Simulation summary

Formula; Symmetry; Case; expt.; Theory; Remark; Result
MnC6N6H8O2; C2/m; -; -; r2SCAN+rVV10; -; "unit cell dimension a 12.05 angstrom; length of lattice vector b 7.484 angstrom; unit-cell edge length c 6.433 angstrom"
r-BN; -; Si substitutional on N, 1-in-32 replacement; -; r2SCAN+rVV10; -; "unit cell dimension a 2.508 angstrom; average bond length at the dopant site (3 nearest neighbors) 1.913 angstrom"
β-cristobalite SiO2; I-42d; -; a = 5.07, c = 7.17 Å (β-cristobalite); HSE06; -; "unit cell dimension a 5.017 angstrom; unit-cell edge length c 7.327 angstrom"
Ti2Rh3; I4/mmm; -; -; r2SCAN; -; "unit cell dimension a 3.115 angstrom; unit-cell edge length c 15.12 angstrom; density 9.161 g/cm^3; average nearest-neighbor distance 2.560 angstrom; minimum nearest-neighbour distance 2.517 angstrom"
Ta4SnC2P; P-6m2; -; -; r2SCAN; -; "unit cell dimension a 3.271 angstrom; unit-cell edge length c 12.60 angstrom; density 12.77 g/cm^3; average nearest-neighbor distance 2.339 angstrom; minimum nearest-neighbour distance 2.178 angstrom"
Ca4PdO6; R-3c; -; -; r2SCAN; -; "unit cell dimension a 9.279 angstrom; unit-cell edge length c 11.18 angstrom"
Ta3WCo8; P3m1; Ti substitutional on Ta (next to 12 Co, 1 Ta and 3 W), 1-in-9 replacement; -; r2SCAN; -; "unit cell dimension a 4.685 angstrom; unit-cell edge length c 7.661 angstrom; average bond length at the dopant site (16 nearest neighbors) 2.764 angstrom; relative variation of the volume per atom -0.322 %"
BaLa2O4; Cmcm; P substitutional on O (next to 2 Ba and 2 La), P doping level: 12.5%; -; r2SCAN; -; "unit cell dimension a 3.590 angstrom; length of lattice vector b 12.26 angstrom; unit-cell edge length c 12.85 angstrom; average bond length at the dopant site (4 nearest neighbors) 3.104 angstrom; relative variation of the volume per atom 9.714 %"
MgBi2; C2/m; -; -; PBEsol; -; "unit cell dimension a 11.37 angstrom; length of lattice vector b 3.423 angstrom; unit-cell edge length c 9.561 angstrom; density 8.776 g/cm^3; average nearest-neighbor distance 3.077 angstrom; conventional unit cell angle β 115.9 degrees"
Sn5Ge11; Pm; -; -; r2SCAN; -; "unit cell dimension a 7.313 angstrom; length of lattice vector b 4.213 angstrom; unit-cell edge length c 13.82 angstrom"
NbPtSe2Te2; -; freestanding sheet; -; r2SCAN; -; "unit cell dimension a 3.686 angstrom; length of lattice vector b 6.273 angstrom; average nearest-neighbor distance 2.596 angstrom; out-of-plane distance between the outermost atoms 3.612 angstrom; average distance between Se and its 3 nearest neighbours 2.590 angstrom"
SrHOI; C2/m; Br substitutional on I, Br doping level: 25%; -; HSE06; doubtful; "unit cell dimension a 12.14 angstrom; relative variation of the volume per atom -2.526 %"
CdB2GeO6; R-3; Be substitutional on B, 1-in-8 replacement; -; r2SCAN; -; "unit cell dimension a 4.715 angstrom; unit-cell edge length c 15.20 angstrom; average bond length at the dopant site (3 nearest neighbors) 1.514 angstrom; relative variation of the volume per atom 0.635 %"
RbNaPtAs2; Cmcm; Se substitutional on As, 1-in-16 replacement; -; r2SCAN; -; "unit cell dimension a 6.765 angstrom; length of lattice vector b 12.84 angstrom; unit-cell edge length c 5.881 angstrom; relative variation of the volume per atom -1.427 %"
H3GaNF3; C2; As substitutional on N, 1-in-6 replacement; -; HSE06; -; "unit cell dimension a 5.468 angstrom; length of lattice vector b 10.49 angstrom; unit-cell edge length c 5.487 angstrom; average bond length at the dopant site (3 nearest neighbors) 1.480 angstrom; relative variation of the volume per atom 6.014 %"
Zn3SSe2; I-4m2; -; -; r2SCAN; -; "unit cell dimension a 3.942 angstrom; unit-cell edge length c 16.71 angstrom"
SrAu2Zn2; Cmme; Ag substitutional on Zn (4-fold site), 1-in-12 replacement; -; PBEsol; -; "unit cell dimension a 6.463 angstrom; length of lattice vector b 6.433 angstrom; unit-cell edge length c 10.07 angstrom; average bond length at the dopant site (4 nearest neighbors) 2.729 angstrom; relative variation of the volume per atom 0.641 %"
pyrite-type SiN2; -; -; a = 4.437 Å; HSE06; -; "unit cell dimension a 4.419 angstrom; density 4.318 g/cm^3; average nearest-neighbor distance 1.598 angstrom; average distance between Si and its 6 nearest neighbours 1.886 angstrom"
SrBeF4; P2_1/c; Li substitutional on Be, 1-in-8 replacement; -; HSE06; -; "unit cell dimension a 5.478 angstrom; length of lattice vector b 8.293 angstrom; unit-cell edge length c 8.547 angstrom; average bond length at the dopant site (4 nearest neighbors) 1.829 angstrom; relative variation of the volume per atom 1.554 %"
wurtzite InSb; -; Ir substitutional on In, Ir doping level: 12.5%; -; r2SCAN; -; "unit cell dimension a 4.572 angstrom; unit-cell edge length c 7.514 angstrom; average bond length at the dopant site (4 nearest neighbors) 2.550 angstrom; relative variation of the volume per atom -3.227 %"
Ga2SbBi; P-4m2; P substitutional on Bi, 1-in-8 replacement; -; r2SCAN; -; "unit cell dimension a 4.370 angstrom; unit-cell edge length c 6.211 angstrom; average bond length at the dopant site (4 nearest neighbors) 2.430 angstrom; relative variation of the volume per atom -2.850 %"
chalcopyrite CdSnAs2; -; Cu substitutional on Sn, 1-in-8 replacement; -; r2SCAN; -; "unit cell dimension a 6.098 angstrom; unit-cell edge length c 11.90 angstrom; average bond length at the dopant site (4 nearest neighbors) 2.368 angstrom; relative variation of the volume per atom -2.592 %"
Ti2TaNbN4; I4/mmm; -; -; r2SCAN; -; "unit cell dimension a 4.332 angstrom; unit-cell edge length c 8.637 angstrom; density 8.720 g/cm^3; average nearest-neighbor distance 2.152 angstrom; minimum nearest-neighbour distance 2.137 angstrom"
Pt2Ni3; I4/mmm; -; -; r2SCAN; -; "unit cell dimension a 2.689 angstrom; unit-cell edge length c 17.44 angstrom; density 14.91 g/cm^3; average nearest-neighbor distance 2.507 angstrom; minimum nearest-neighbour distance 2.448 angstrom"